Simulation summary

NiZnGa (P42/mmc) was studied in isotropic Eliashberg theory in r2SCAN, where its Tc (iso. Eliashberg, r2SCAN) equals 0.0 K. Within isotropic Eliashberg theory in r2SCAN, anti-CdI2-type Ti2O (P-3m1) is found to have a Tc (iso. Eliashberg, r2SCAN) of 0.0 K. Nd₄SbTe₃ (I4/mmm) was studied in isotropic Eliashberg theory in r2SCAN, where its Tc (iso. Eliashberg, r2SCAN) equals 0.2 K. Ti₄CO (I4₁md) was studied in isotropic Eliashberg theory in r2SCAN, where its Tc (iso. Eliashberg, r2SCAN) equals 0.0 K. TmPt₇Sn₂ (I4/mmm) was studied in isotropic Eliashberg theory in r2SCAN, where its Tc (iso. Eliashberg, r2SCAN) equals 0.0 K. ZrAs (zirconium monoarsenide) (Fm-3m) was studied in isotropic Eliashberg theory in r2SCAN, where its Tc (iso. Eliashberg, r2SCAN) equals 7.1 K. In₂Zr₅N₃ (R-3m) was studied in isotropic Eliashberg theory in r2SCAN, where its Tc (iso. Eliashberg, r2SCAN) equals 1.5 K. SrPd₂Ge₂ (I4/mmm) was studied in isotropic Eliashberg theory in r2SCAN, where its Tc (iso. Eliashberg, r2SCAN) equals 3.3 K. Experiment gives it a superconducting temperature of 3.12 K (ThCr2Si2 type, polycrystal, onset, magnetic susceptibility). Within isotropic Eliashberg theory in r2SCAN, BaCu (P6₃/mmc) is found to have a Tc (iso. Eliashberg, r2SCAN) of 0.0 K. rock-salt hafnium(III) nitride (Fm-3m) was studied in isotropic Eliashberg theory in r2SCAN, where its Tc (iso. Eliashberg, r2SCAN) equals 13.1 K. Experimentally, it has a superconducting temperature of 6.6 K (cubic, combustion-synthesized powder). Within isotropic Eliashberg theory in r2SCAN, C40 titanium disilicide is found to have a Tc (iso. Eliashberg, r2SCAN) of 0.1 K. Within isotropic Eliashberg theory in r2SCAN, BiThTe (P4/nmm) is found to have a Tc (iso. Eliashberg, r2SCAN) of 0.0 K. LaTc2Ge2 (C2/m) was studied in isotropic Eliashberg theory in r2SCAN, where its Tc (iso. Eliashberg, r2SCAN) equals 0.7 K. Within isotropic Eliashberg theory in r2SCAN, V₃W₅ (P4/mmm) is found to have a Tc (iso. Eliashberg, r2SCAN) of 0.0 K. Within isotropic Eliashberg theory in r2SCAN, Th₅Rh₂ (C2/c) is found to have a Tc (iso. Eliashberg, r2SCAN) of 4.2 K. Within isotropic Eliashberg theory in r2SCAN, Tb6In2C (Fm-3m) is found to have a Tc (iso. Eliashberg, r2SCAN) of 1.8 K. Within isotropic Eliashberg theory in r2SCAN, HfZr₅N₆ (C2/m) is found to have a Tc (iso. Eliashberg, r2SCAN) of 12.5 K. full-Heusler MgPd₂Sb was studied in isotropic Eliashberg theory in r2SCAN, where its Tc (iso. Eliashberg, r2SCAN) equals 2.6 K. Within isotropic Eliashberg theory in r2SCAN, cubic Laves phase LuAl₂ is found to have a Tc (iso. Eliashberg, r2SCAN) of 0.0 K. In experiments on it, the superconducting temperature is 1.02 K (C15 (Cu2Mg type)). Pt₃In₇ (Im-3m) was studied in isotropic Eliashberg theory in r2SCAN, where its Tc (iso. Eliashberg, r2SCAN) equals 0.0 K. Within isotropic Eliashberg theory in r2SCAN, ThB₆ (thorium hexaboride) (Pm-3m) is found to have a Tc (iso. Eliashberg, r2SCAN) of 0.1 K. In experiments on it, the superconducting temperature is 0.74 K. Within isotropic Eliashberg theory in r2SCAN, Sc₃Bi₂Se (P-3m1) is found to have a Tc (iso. Eliashberg, r2SCAN) of 0.0 K. Ni₃Sn₇ (Im-3m) was studied in isotropic Eliashberg theory in r2SCAN, where its Tc (iso. Eliashberg, r2SCAN) equals 3.8 K. NiPd₂Sn₄ (R-3m) was studied in isotropic Eliashberg theory in r2SCAN, where its Tc (iso. Eliashberg, r2SCAN) equals 0.0 K.